monoclinic Ag5 Ni1 Sn2 [Pm], +1% biaxial strain parallel to (100) / SevenNet-0 (machine-learned potential) / volume: 18.4 Å³/atom
cubic F3 Hg3 N1 [Pm-3m] / DFT (LDA) / volume: 15.2 Å³/atom
Sc2InAl3N6 [Amm2] / PET-MAD-S 1.6 (machine-learned potential) / volume: 10.1 Å³/atom
Tl3SbS3 [R3m], +1.5% uniaxial strain along [11-20] / DFT-PBEsol / volume: 26.9 Å³/atom
monoclinic Fe1 Rb1 Te2 [C2/c], -0.75% biaxial strain parallel to (100) / DFT-PBE / volume: 36.1 Å³/atom
orthorhombic Mo1 O4 Sn1 [Cmmm] / SevenNet-0 (machine-learned potential) / volume: 12.4 Å³/atom
tetragonal ordered W0.5Mo0.5O3 [P4/nmm] / DFT (LDA) / volume: 13.6 Å³/atom
cubic perovskite PbTiO3, pressurized to 4 GPa / DFT-PBEsol / volume: 11.8 Å³/atom; vs expt.: PbTiO3 (P4mm) at ambient pressure: volume = 12.63 Å³/atom (diffraction)
rock-salt GeSe [Fm-3m] / DFT (LDA) / volume: 21.8 Å³/atom; vs expt.: GeSe (Pnma): volume = 22.57 Å³/atom (diffraction)
tetragonal Ba2 Nb1 O6 Sn1 [I4/m] / WC / volume: 14.8 Å³/atom
hexagonal Cl1 Sb1 W1 [P-6m2] / rev-vdW-DF2 / volume: 20.9 Å³/atom
orthorhombic ordered Sr0.5Ca0.5SnO3 [Imm2] / MACE-MPA-0 (machine-learned potential) / volume: 13.4 Å³/atom